Calculated properties

- Co2NiSi6 (P-3m1, trigonal), neutral Si vacancy defect (next to 3 Co, 1 Ni and 6 Si), 36-atom cell, from the pure elements: PBE formation energy E_f 2.13 eV
- Bi2Te3, neutral Te vacancy defect (3-fold site) in a sheet, 35-atom cell: r²SCAN+D4 theoretical largest spacing between adjacent energy levels near the Fermi level 0.711 eV, theoretical E_LUMO − E_HOMO 0.711 eV
- Ti4Mo4C5 (Cm, monoclinic): r2SCAN average DOS within approximately ±0.4 eV of the Fermi level 0.499 states/eV per atom
- GeSi2N4 (P21/m, monoclinic): LAK (remark: doubtful: it includes the strain energy of another functional's geometry) formation energy from the elements -0.89 eV/atom
- In5GaSe6 (Cm), sheet, 1 layer: PBE+D3(BJ) (remark: doubtful) electron affinity χ 4.36 eV
- La2B3C (Amm2, orthorhombic): SevenNet-0 (machine-learned potential) formation energy from the elements 0.15 eV/atom
- TaWC (P3m1, trigonal): PBEsol formation energy from the elements -0.40 eV/atom
- IrCoSi4 (R-3m), (11-20) surface, 3.9 Å film: SevenNet-l3i5 (machine-learned potential) γ_surf 1.27 J m-2
- alpha-GeSe, two-dimensional crystal, 1 layer: r²SCAN+rVV10 (remark: doubtful: it relaxed to a cell whose proportions differ from the given one's by over 8%) E_vac − E_VBM 4.93 eV; vs expt.: GeSe (orthorhombic (GeS-type, Pnma)): ionisation energy = 5.47 eV (photoemission)
- FeNiCu (P3m1, trigonal), Mn at the Fe position, 1 in 9: PBEsol a-axis lattice constant 2.481 Å, c-axis length 6.156 Å, average nearest-neighbor distance at the 12-coordinate dopant site 2.495 Å, relative variation of the volume per atom 0.001 %
- BiSbSeTe2 (C2/m, monoclinic), two-dimensional crystal, 2 layers: PBE+D3 electron effective mass m* 0.09 m0
- Li2F(11-20) (P-3m1, trigonal), 5.8 Å film: RPBE E_vac − E_F 2.45 eV